DFT results

Mg2NbN3 (space group C2/c) by r²SCAN => average volume per atom 12 Å³ per atom
D022 TaGa3 by r²SCAN => average volume per atom 16 Å³ per atom; vs expt.: volume 16.05 Å³/atom (diffraction)